Simulation summary

crystal	space group	functional	result	experiment
ZrTaTiWC4	Cm	HSE06	aggregate compressional wave velocity VP 7.590 km s⁻¹; polycrystalline transverse sound velocity 4.566 km s⁻¹; Debye characteristic temperature from elastic data 677.5 K	-
Co2B	I4/mcm	r2SCAN	length of lattice vector a 4.920 angstrom; unit cell dimension c 4.260 angstrom	a = 5.014, c = 4.219 Å (Guinier powder XRD)